Computed values

barium antimonide Ba2Sb in Fm-3m / r2SCAN+D3(BJ) / average volume per atom 45.9 Å^3/atom
In2S in Cmcm, -3% biaxial strain in the (001) plane / r2SCAN+D4+SOC / average volume per atom 23.0 Å^3/atom
B20 AlPt / r2SCAN+SOC / average volume per atom 14.5 Å^3/atom
NaGeO6I in P312 / hybrid DFT (HSE06) / average volume per atom 12.6 Å^3/atom
Ga2InAsSb2 in Imm2, +1.5% uniaxial strain along [001] / DFT (PBEsol) / average volume per atom 28.6 Å^3/atom
sodium calcium lead bromide Na2CaPbBr6 in R3 / hybrid DFT (HSE06) / average volume per atom 32.9 Å^3/atom
Ag3Ga2 intermetallic in P-3m1 / MS-B86bl / average volume per atom 18.1 Å^3/atom
Cu2Ti2Si2AsP in P4mm / AM05 / average volume per atom 13.7 Å^3/atom
Mg4ZnCd3In4 intermetallic in P-43m / r2SCAN+SOC / average volume per atom 24.1 Å^3/atom
calcium indium sulfide Ca2In2S5 in P-3m1, ε_biax = -0.8% in the (0001) plane / rVV10 / average volume per atom 25.4 Å^3/atom
gallium scandium aluminum nitride GaSc2AlN4 in Pmmm / DFT (PBEsol) / average volume per atom 10.2 Å^3/atom
copper oxide CuO in P4_2/mmc, ε_biax = +4.5% in the (100) plane / DFT (r2SCAN) / average volume per atom 11.3 Å^3/atom; vs expt.: unstrained CuO (C2/c): volume = 10.13 Å³/atom (diffraction)
In2GaZnAu4Ba2 in C222 / optB88-vdW (remark: doubtful: it relaxed to a cell whose proportions differ from the given one's by over 8%) / average volume per atom 25.5 Å^3/atom
Sr2Ir intermetallic in Fm-3m / DFT (r2SCAN) / average volume per atom 31.4 Å^3/atom
BiIr2SbP2 in P2_1 / PET-OMat-S (machine-learned potential) / average volume per atom 19.6 Å^3/atom
Ga3BSb4 in P-4m2 / PET-MAD-S 1.6+D3(BJ) (machine-learned potential) / average volume per atom 25.4 Å^3/atom
sodium telluride NaTe in C2/m / DFT (PBEsol) / average volume per atom 29.8 Å^3/atom
scandium indium nitride Sc2InN3 in P-3m1, 8 GPa / DFT (PBEsol) / average volume per atom 11.2 Å^3/atom
Hg4SSeTe2 in Amm2 / optB88-vdW / average volume per atom 32.5 Å^3/atom
Sr3BaSbBr5 in Imm2, ε_biax = -2.4% in the (010) plane / DFT (PBEsol) / average volume per atom 35.1 Å^3/atom
Y3Rh2In in P4/mmm / DFT (r2SCAN) / average volume per atom 22.2 Å^3/atom
AlAgSe2O8 in C2/m / DFT (r2SCAN) / average volume per atom 12.9 Å^3/atom
RbAsH in P-1 / DFT (PBEsol) (remark: doubtful: it relaxed to a cell whose proportions differ from the given one's by over 8%) / average volume per atom 24.8 Å^3/atom
strontium lutetium antimonide SrLuSb in I4/mmm / MACE-MPA-0 (machine-learned potential) / average volume per atom 32.3 Å^3/atom